Computed values

crystal  space group  case  method  remark  result  experiment
cubic strontium fluoride  Fm-3m  pressurized to 20 GPa  PBEsol  -  lattice constant a 5.417 Å; density 5.248 g/cm³; mean distance to the nearest neighbour 2.346 Å; shortest distance from F to its first shell of neighbours 2.346 Å; longest distance from F to its first shell of neighbours 2.346 Å; change in volume -16.41 %  SrF2 (Fm-3m) at ambient pressure: a = 5.713 Å (diffraction), density 4.24 g/cm³ (293 K)
rock-salt titanium mononitride  -  uniaxial strain ε = +2.4% along [111]  PBEsol  -  lattice constant a 4.221 Å; density 5.468 g/cm³; mean distance to the nearest neighbour 2.110 Å; shortest distance from N to its first shell of neighbours 2.110 Å; longest distance from N to its first shell of neighbours 2.110 Å; mean transverse strain -0.614 %  unstrained TiN (Fm-3m): a = 4.249 Å; unstrained TiN (cubic, Fm-3m): density 5.4 g/cm³ (293 K)
barium nitride hydride  R-3m  ε$_{biax}$ = -0.5% in the (0001) plane  PBEsol  -  lattice constant a 3.948 Å; lattice constant c 20.52 Å; density 5.212 g/cm³; mean distance to the nearest neighbour 2.792 Å; shortest distance from N to its first shell of neighbours 2.731 Å; longest distance from N to its first shell of neighbours 2.731 Å  unstrained Ba2NH (R-3m): a = 4.026, c = 20.493 Å (293 K, diffraction)
potassium fluoride  Fm-3m  -  PBEsol  -  lattice constant a 5.292 Å; density 2.603 g/cm³; mean distance to the nearest neighbour 2.646 Å  a = 5.347 Å (298 K), density 2.48 g/cm³ (cubic, 298 K)
CaMg2Bi2  P-3m1  at 1 GPa  PBEsol  -  lattice constant a 4.698 Å; lattice constant c 7.521 Å; density 5.852 g/cm³; mean distance to the nearest neighbour 2.965 Å; shortest distance from Ca to its first shell of neighbours 3.242 Å; longest distance from Ca to its first shell of neighbours 3.242 Å  CaMg2Bi2 (Al2CaSi2 type, P-3m1) at ambient pressure: density 5.8 g/cm³ (direct density measurement); CaMg2Bi2 (CaAl2Si2 type, trigonal, P-3m1) at ambient pressure: a = 4.733, c = 7.678 Å (300 K, neutron powder diffraction)
6H-silicon carbide  -  -  PBEsol  -  lattice constant a 3.078 Å; lattice constant c 15.10 Å; density 3.223 g/cm³; mean distance to the nearest neighbour 1.885 Å; shortest distance from C to its first shell of neighbours 1.884 Å; longest distance from C to its first shell of neighbours 1.893 Å  a = 3.08, c = 15.12 Å (6H, 298 K), density 3.21 g/cm³ (6H, 300 K)
Heusler LiAg2Sn  Fm-3m  -  PBEsol  -  lattice constant a 6.548 Å; density 8.077 g/cm³; mean distance to the nearest neighbour 2.835 Å  a = 6.592 Å (X-ray diffraction)
magnesite (magnesium carbonate)  -  -  PBEsol  -  lattice constant a 4.649 Å; lattice constant c 14.88 Å; density 3.016 g/cm³; mean distance to the nearest neighbour 1.454 Å; shortest distance from C to its first shell of neighbours 1.293 Å; longest distance from C to its first shell of neighbours 1.293 Å  a = 4.633, c = 15.016 Å (magnesite), density 3.05 g/cm³ (magnesite, approximate specific gravity of mineral)
TiSiC$_{2}$  P3m1  uniaxial strain ε = -2% along [0001]  PBEsol  -  lattice constant a 3.260 Å; lattice constant c 4.956 Å; density 3.641 g/cm³; mean distance to the nearest neighbour 1.910 Å; shortest distance from Ti to its first shell of neighbours 1.954 Å; longest distance from Ti to its first shell of neighbours 2.106 Å  -
B2 CuPd  -  -  PBEsol  -  lattice constant a 2.962 Å; density 10.86 g/cm³; mean distance to the nearest neighbour 2.565 Å  a = 2.994 Å (CsCl type)
ZrTiN (zirconium titanium nitride)  Pmn2$_{1}$  -  PBEsol  -  lattice constant a 3.143 Å; lattice constant b 5.150 Å; lattice constant c 5.146 Å; density 6.105 g/cm³; mean distance to the nearest neighbour 2.130 Å  -
C54-titanium disilicide  -  uniaxial strain ε = +1.5% along [010]  PBEsol  -  lattice constant a 4.756 Å; lattice constant b 8.304 Å; lattice constant c 8.492 Å; density 4.121 g/cm³; mean distance to the nearest neighbour 2.523 Å; shortest distance from Ti to its first shell of neighbours 2.536 Å  TiSi2 (Fddd): a = 4.8, b = 8.27, c = 8.55 Å (quoted from Rosenkranz and Frommeyer, on the paper's own axes); unstrained TiSi2 (Fddd): density 4.13 g/cm³ (pycnometry)
wurtzite Si$_{0.5}$Ge$_{0.5}$  P6$_{3}$mc  -  r2SCAN  -  lattice constant a 3.903 Å; lattice constant c 6.452 Å; density 3.929 g/cm³; mean distance to the nearest neighbour 2.396 Å; shortest distance from Ge to its first shell of neighbours 2.396 Å; longest distance from Ge to its first shell of neighbours 2.413 Å  -
rock-salt scandium phosphide  -  pressurized to 8 GPa  PBEsol  -  lattice constant a 5.133 Å; density 3.730 g/cm³; mean distance to the nearest neighbour 2.566 Å; shortest distance from P to its first shell of neighbours 2.566 Å; longest distance from P to its first shell of neighbours 2.566 Å; change in volume -6.540 %  ScP (Fm-3m) at ambient pressure: a = 5.312 Å (X-ray diffraction), density 3.28 g/cm³ (X-ray)
cubic potassium cesium antimonide  -  pressurized to 4.5 GPa  PBEsol  -  lattice constant a 7.998 Å; density 4.322 g/cm³; mean distance to the nearest neighbour 3.463 Å; shortest distance from K to its first shell of neighbours 3.463 Å; longest distance from K to its first shell of neighbours 3.463 Å; change in volume -18.26 %  CsK2Sb (DO3 type, cubic, Fm-3m) at ambient pressure: a = 8.61 Å
ZB indium(III) phosphide  -  pressurized to 4 GPa  PBEsol  -  lattice constant a 5.771 Å; density 5.037 g/cm³; mean distance to the nearest neighbour 2.499 Å; shortest distance from P to its first shell of neighbours 2.499 Å; longest distance from P to its first shell of neighbours 2.499 Å; change in volume -5.130 %  InP (F-43m) at ambient pressure: density 4.787 g/cm³ (300 K); InP (cubic, F-43m) at ambient pressure: a = 5.87 Å (single crystal)
AgCuAl2  P-6m2  -  PBEsol  -  lattice constant a 2.849 Å; lattice constant c 8.396 Å; density 6.341 g/cm³; mean distance to the nearest neighbour 2.612 Å  -
fluorite-type Ga$_{2}$Pt  -  -  PBEsol  -  lattice constant a 5.919 Å; density 10.71 g/cm³; mean distance to the nearest neighbour 2.563 Å; shortest distance from Ga to its first shell of neighbours 2.563 Å; longest distance from Ga to its first shell of neighbours 2.563 Å  a = 5.923 Å (cubic)
Li$_{6}$BiSb (lithium bismuth antimonide)  P4/mmm  1/1 SL  r2SCAN  doubtful  lattice constant a 4.662 Å  -
CdZnSSe  P3m1  -  PBEsol  -  lattice constant a 4.047 Å; lattice constant c 6.649 Å; density 5.085 g/cm³; mean distance to the nearest neighbour 2.402 Å  -
AlB2-type TaB2  P6/mmm  -  PBEsol  -  lattice constant a 3.088 Å; lattice constant c 3.288 Å; density 12.39 g/cm³; mean distance to the nearest neighbour 1.997 Å; shortest distance from B to its first shell of neighbours 1.783 Å; longest distance from B to its first shell of neighbours 1.783 Å  a = 3.09, c = 3.28 Å (C32), density 12.58 g/cm³
TaMo$_{2}$ intermetallic  I4/mmm  -  PBEsol  -  lattice constant a 3.169 Å; lattice constant c 9.565 Å; density 12.89 g/cm³; mean distance to the nearest neighbour 2.729 Å  -
rutile zinc difluoride  P4$_{2}$/mnm  -  PBEsol  -  lattice constant a 4.719 Å; lattice constant c 3.129 Å; density 4.928 g/cm³; mean distance to the nearest neighbour 2.028 Å  a = 4.703, c = 3.134 Å (rutile), density 5 g/cm³ (298 K)
zinc-blende ZnS  F-43m  -  PBEsol  -  lattice constant a 5.351 Å; density 4.225 g/cm³; mean distance to the nearest neighbour 2.317 Å  a = 5.409 Å (sphalerite (zinc blende)), density 4.1 g/cm³ (sphalerite)